LaCu3 (space group Pnma); r2SCAN; V/N: 17.6 Å^3/atom
Nb2NiSi2 (space group C2/m); r2SCAN; V/N: 14.2 Å^3/atom
Cr2P (space group P-62m); r2SCAN+rVV10; V/N: 13.0 Å^3/atom [observed: Cr2P (Imm2): volume 12.10 Å³/atom (diffraction)]
Pb4SnTe5 (space group R-3m); r2SCAN+rVV10; V/N: 33.7 Å^3/atom
NaGeTaO5 (space group C2/c); HSE06; V/N: 13.0 Å^3/atom [observed: volume 12.84 Å³/atom (diffraction)]
BaAg2Zn3 (space group Cmcm); r2SCAN; V/N: 21.5 Å^3/atom
Hf3AlC (space group Cmcm); r2SCAN; V/N: 17.3 Å^3/atom
Co4SnSb12 (space group Im-3); r2SCAN+rVV10; V/N: 22.2 Å^3/atom
TlS (space group R-3m); r2SCAN; V/N: 25.3 Å^3/atom [observed: TlS (I4/mcm): volume 25.76 Å³/atom (diffraction)]
Be2GeSiP4 (space group I-4); r2SCAN; V/N: 17.1 Å^3/atom
Tl3(CO3)F (space group P63/m); r2SCAN+rVV10; V/N: 17.6 Å^3/atom [observed: Tl3(CO3)F (P21/m): volume 18.27 Å³/atom (diffraction)]
Ba2ScO3F (space group Immm); r2SCAN; V/N: 16.5 Å^3/atom
CoIn8V7O32 (space group Fmm2); r2SCAN; V/N: 13.6 Å^3/atom
MnAl3 (space group Pnma), no spin; r2SCAN; V/N: 14.5 Å^3/atom
HfZr2Si2 (space group P4/mbm); r2SCAN; V/N: 18.5 Å^3/atom
KBaNi4P4 (space group P4/mmm); r2SCAN; V/N: 18.4 Å^3/atom